{"formula": "ordered ScSb₀.₅As₀.₅", "sg": "R-3m", "xc": "PBEsol", "elastic Debye temperature [K]": 339.2}
{"formula": "Cu8Se3O", "sg": "F-43m", "xc": "LDA", "volume [Å³/atom]": 19.2}
{"formula": "ordered RbGaSi₀.₅Ge₀.₅", "sg": "P-6m2", "xc": "r²SCAN", "formation energy [eV/atom]": -0.21}
{"formula": "Na4BaAs2", "sg": "R-3m", "xc": "vdW-DF-cx", "elastic constant C13 [GPa]": 12.37, "elastic constant C33 [GPa]": 43.62, "elastic constant C44 [GPa]": 15.01, "Poisson's ratio (Hill average)": 0.234, "longitudinal speed of sound in a polycrystal [km/s]": 3.894, "transverse speed of sound in a polycrystal [km/s]": 2.294}
{"formula": "GaCl₂I", "sg": "C2/m", "xc": "G0W0+BSE", "binding energy of the lowest direct exciton [eV]": 1.454, "energy of the lowest bright exciton [eV]": 4.014, "refractive index at 589 nm with excitons": 1.831}
{"formula": "orthorhombic iron diselenide", "case": "(010) biaxial strain, ε = +1%", "xc": "r²SCAN", "lattice constant a [Å]": 4.830, "lattice constant b [Å]": 5.744, "lattice constant c [Å]": 3.619, "density [g/cm³]": 7.072, "mean distance to the nearest neighbour [Å]": 2.364, "shortest distance from Se to its first shell of neighbours [Å]": 2.364, "lab value": "FeSe2 (Pnnm): a = 4.783, b = 5.777, c = 3.579 Å (50 K, diffraction, on the paper's own axes); unstrained FeSe2 (ferroselite, Pnnm): density 7.134 g/cm³ (298 K, X-ray cell volume)"}
{"formula": "Ti₃Ru", "sg": "Immm", "xc": "LDA (VWN)", "density of states within about 0.2 eV of the Fermi level [states/eV per atom]": 1.139, "mean Fermi velocity [10⁵ m/s]": 2.636}
{"formula": "Mg₂Pd₃Sb", "sg": "P-3m1", "xc": "PET-MAD-S 1.6 (machine-learned potential)", "remark": "without LO-TO splitting", "highest zone-center phonon frequency [cm-1]": 251}
{"formula": "CuIn₄AlSe₈", "sg": "P-42m", "xc": "DD-r2SCANH", "calculated band gap [eV]": 1.44}
{"formula": "FeC₂N₂SeS", "sg": "Cm", "xc": "r²SCAN", "remark": "not the ground state; doubtful: it includes the strain energy of another functional's geometry", "formation energy [eV/atom]": 0.14}
{"formula": "BaSrCa2O8", "sg": "C2/m", "xc": "r2SCAN+D3(BJ)", "volume [Å³/atom]": 14.1}
{"formula": "BaMgCu₂V₂O₈", "sg": "P-3", "xc": "HSE06", "volume [Å³/atom]": 12.6}
{"formula": "Rh₃In", "sg": "Pm-3m", "xc": "HSE06", "volume [Å³/atom]": 14.9}
{"formula": "Pt2Pd2Ag", "sg": "C2/m", "xc": "vdW-DF2", "density of states within about 0.4 eV of the Fermi level [states/eV per atom]": 1.405}
{"formula": "FrAu₃S₂", "sg": "P-3m1", "case": "cell parameters taken from FrAg₃S₂", "xc": "PBEsol", "remark": "without LO-TO splitting", "highest zone-center phonon frequency [cm-1]": 347}
{"formula": "WMo₂O₈", "sg": "P-3m1", "xc": "vdW-DF-cx", "formation energy [eV/atom]": -2.12}
{"formula": "SrPdZnGa2", "sg": "I-4m2", "xc": "HSE06", "calculated band gap [eV]": 0.00}
{"formula": "w-boron nitride", "xc": "DD-r2SCANH", "calculated smallest direct gap [eV]": 10.80, "lab value": "BN (hexagonal (layered), P63/mmc): smallest direct gap 6.42 eV (film, 300 K, photocurrent excitation spectroscopy)"}
{"formula": "Cs₂PbI₄", "sg": "C2/m", "xc": "HSE06", "mean distance from the Cs site to its 12 nearest neighbours [Å]": 4.287}
{"formula": "LiCaRuGa3", "sg": "R3m", "xc": "HSE06", "elastic constant C33 [GPa]": 182.4, "elastic constant C44 [GPa]": 35.71, "Poisson's ratio (Hill average)": 0.312, "longitudinal speed of sound in a polycrystal [km/s]": 4.840, "transverse speed of sound in a polycrystal [km/s]": 2.528, "elastic Debye temperature [K]": 323.6}
{"formula": "AlLaPt", "sg": "P4/nmm", "xc": "r²SCAN", "resistivity from phonons at 300 K (in the basal plane) [μΩ cm]": 24.04, "resistivity from phonons at 300 K (along c) [μΩ cm]": 63.31, "electron-phonon coupling constant λ": 0.526, "electrons' mean free path at 300 K [nm]": 4.879}
{"formula": "In₂SnS", "sg": "I-42d", "case": "(001) biaxial strain, ε = +0.75%", "xc": "LDA", "energy relative to the unstrained cell [meV/atom]": 0.435, "mean in-plane stress, positive in tension [GPa]": 0.368}
{"formula": "ordered NbSe₁.₇₅S₀.₂₅", "sg": "R3m", "xc": "rVV10", "volume [Å³/atom]": 22.5}
{"formula": "Au2CdHfSe2Te2", "sg": "Fmm2", "case": "on the lattice of Ag2CdHfSe2Te2", "xc": "r2SCAN+D3(BJ)", "calculated band gap [eV]": 0.57}
{"formula": "8H-silicon carbide", "xc": "LDA", "volume [Å³/atom]": 10.1, "lab value": "volume 10.34 Å³/atom (8-layer polytype, diffraction)"}
{"formula": "SnO (tin monoxide)", "sg": "Pmn2₁", "case": "[100]–[001] shear strain: +1.2%", "xc": "rev-vdW-DF2", "remark": "doubtful: it relaxed to a cell whose proportions differ from the given one's by over 8%", "energy relative to the unstrained cell [meV/atom]": 0.167, "shear stress [GPa]": 0.230}
{"formula": "V2Al", "sg": "Cmcm", "case": "at 6 GPa", "xc": "PET-OMat-S (machine-learned potential)", "lowest optical phonon at the zone centre (negative if imaginary) [cm⁻¹]": 150.5}
{"formula": "CoNiAl₂", "sg": "P4/mmm", "case": "cell parameters taken from CoNiZn₂", "xc": "r²SCAN", "mean distance to the nearest neighbour [Å]": 2.493, "mean distance from the Al site to its 12 nearest neighbours [Å]": 2.571}
{"formula": "Ca₆TiS₈", "sg": "Fm-3m", "xc": "PBEsol", "bulk modulus [GPa]": 56}
{"formula": "SrAs2S4", "sg": "P1", "xc": "r²SCAN", "lattice constant a [Å]": 5.662, "lattice constant b [Å]": 5.956, "lattice constant c [Å]": 5.958, "density [g/cm³]": 3.280, "mean distance to the nearest neighbour [Å]": 2.325, "mean distance from S to its nearest neighbour [Å]": 2.245}
{"formula": "ordered Ba₀.₅Sr₀.₅As", "sg": "P-6m2", "case": "cell parameters taken from BaCaAs₂", "xc": "r²SCAN", "calculated smallest direct gap [eV]": 0.762}
{"formula": "LiSrCuCl₆", "sg": "P312", "xc": "r2SCAN+D4", "mean electron effective mass [m_e]": 2.58}